DFT results

Ba₃SrNb₂O₉ [P-3m1], uniaxial [11-20] strain of +2.4%, laterally clamped by r2SCAN (remark: doubtful: the result may have an error that comes from the set-up or the analysis) -> mean electron mass 0.94 electron masses
Sc₈AsP₃Se₄ [R-3m] by HISS -> calculated band gap 0.00 eV
Pt₇GeSi₆ [P4/mmm], with the lattice vectors of Co₇GeSi₆ by PBEsol -> mean distance to the nearest neighbour 2.393 Å, mean distance from the Pt site to its first shell of neighbours 2.455 Å
Y2Ag2Ga3 [C2/m] by r2SCAN+rVV10 -> volume 19.8 Å³ per atom
Ti2TaFe [P4/mmm] by MACE-MPA-0 (machine-learned potential) -> volume 15.3 Å³ per atom
IrFe₈ [I4/mmm] by PBEsol (remark: doubtful) -> net moment 0.04 μB per atom
TaNiGe [Pnma] by HSE06 -> calculated band gap 0.00 eV
Ta₃NbCo₈Ga₄ [Pm-3m], treated as non-magnetic by PBEsol -> lattice constant a 5.859 Å, density 11.44 g/cm³, mean distance to the nearest neighbour 2.536 Å
TaMnIr₂ [P4/mmm], ↑↑ spin arrangement by r2SCAN -> largest spin moment on one atom 3.433 μB
CaMn₂P₂ [I4/mmm], collinear AFM, moments changing sign from one (100) plane to the next by SOGGA11 -> net moment 0.00 μB per atom
C22H24S4 [P-1] by rVV10 (remark: doubtful: the cell isn't fully relaxed) -> volume 9.8 Å³ per atom [measured: volume = 10.50 Å³/atom (293 K, diffraction)]
L12 PdCu₃ [Pm-3m], under uniaxial strain of +1.5% in the [110] direction by LDA (remark: doubtful: the k-mesh, or the interpolation on it, may be too coarse) -> density of states within about 0.2 eV of the Fermi level 0.386 states/eV per atom, mean Fermi velocity 6.789 10⁵ m/s
H₂HgF₄ [C2/m] by RPA@r2SCAN (remark: doubtful: it includes the strain energy of another functional's geometry) -> energy of formation -1.50 eV per atom
K2CP2 [I4/mmm] by SevenNet-0 (machine-learned potential) -> lowest optical phonon at the zone centre (negative if imaginary) 60.29 cm⁻¹
Sn₃Ni₂ [P-3m1] by PET-OMat-S (machine-learned potential) -> energy of formation -0.06 eV per atom
Hf₂Ti₂SnS₁₀ [C2/m], pressure: 6 GPa by r2SCAN+D3(BJ) -> lattice constant a 21.15 Å, lattice constant b 3.475 Å, lattice constant c 8.094 Å, density 5.221 g/cm³, mean distance to the nearest neighbour 2.434 Å, shortest distance from Sn to its first shell of neighbours 2.497 Å